Crystal, Symmetry, System, Functional, Remark, Result, experiment
RhCo4Ni, P3m1, +0.75% uniaxial strain along [1-100], PBEsol, -, "density of states N(E) averaged over approximately E_F ± 0.2 eV 1.266 states/eV per atom; spin polarization near E_F -46.40 %; largest single-site spin moment (m_max) 1.716 Bohr magnetons; strain energy per atom 0.582 meV per atom; σ (uniaxial, tension positive) 2.317 GPa", -
Mn2NiS2Se, P3m1, +2% biaxial strain in the (11-20) plane, revPBE, doubtful, density of states N(E) averaged over approximately E_F ± 0.2 eV 0.425 states/eV per atom; spin polarization near E_F 36.48 %; largest single-site spin moment (m_max) 4.034 Bohr magnetons, -
thortveitite (Sc2Si2O7), C2/m, -, MACE-MPA-0 (machine-learned potential), -, mean atomic volume 11.9 A^3/atom, volume 11.47 Å³/atom (diffraction)
double perovskite CuO6Sr2Te, -, -, SevenNet-0 (machine-learned potential), -, incompressibility 109 GPa, -
AlCWZr, P3m1, P3m1 order with 33% unlike pairs, SevenNet-l3i5 (machine-learned potential), -, incompressibility 134 GPa, -
AgAuPd2, Fm-3m, -, LDA, -, density 14.05 g/cm3; average nearest-neighbor distance ⟨d_NN⟩ 2.709 Å; length of lattice vector a 6.255 Å; average of the 8 shortest interatomic distances from the Ag site 2.709 Å, -
B4Co5Fe3, Amm2, +1% uniaxial strain along [010], PBE, -, magnetic moment 0.91 μB/atom, -
HfO4W, P-421m, -, PBEsol, -, density of states N(E) averaged over approximately E_F ± 0.4 eV 0.367 states/eV per atom, -
In3STe2, I4/mmm, at 6 GPa, r2SCAN, -, ΔV/V_0 -9.324 %, -
MgO2Zn, P3m1, +0.8% uniaxial strain along [0001], PBE, -, length of lattice vector a 3.292 Å; c 5.249 Å; density 4.101 g/cm3; average nearest-neighbor distance ⟨d_NN⟩ 1.997 Å; shortest Mg nearest-neighbour distance 1.986 Å; maximum first-shell bond length around magnesium 2.006 Å, -
AuLa2Zn, P4/mmm, -, PBE, -, formation energy -0.56 eV atom⁻¹, -
TiTaFe6, P63/mmc, -, PBE, -, formation energy -0.05 eV atom⁻¹, -